At the DFT (LDA) level, InGaAl2N4 (Amm2) shows a calculated widest DOS gap near the Fermi level E<sub>F</sub> of 1.864 eV and a calculated energy gap between occupied and unoccupied states of 1.864 eV. At the evGW@r2SCAN level, a neutral Hf-on-Sr antisite in SrHfO3 (R-3c) (40-atom cell) shows a calculated widest DOS gap near the Fermi level E<sub>F</sub> of 3.462 eV and a calculated energy gap between occupied and unoccupied states of 2.833 eV. Experimentally, undoped SrHfO3 (cubic perovskite, Pm-3m) has a band gap of 6.1 eV. At the DD-RSH-CAM level, a neutral O vacancy (site 4 of 4) in YScGe2O7 (C2) (33-atom cell) shows a calculated widest DOS gap near the Fermi level E<sub>F</sub> of 5.913 eV and a calculated energy gap between occupied and unoccupied states of 5.913 eV. According to DD-RSH-CAM, lutetium disilicate (Lu<sub>2</sub>Si<sub>2</sub>O<sub>7</sub>) (C2/m, No. 12) has a calculated widest DOS gap near the Fermi level E<sub>F</sub> of 8.677 eV and a calculated energy gap between occupied and unoccupied states of 8.677 eV. Experimentally, it has an optical gap of 7.15 eV (10 K, exciton peak in synchrotron VUV luminescence excitation).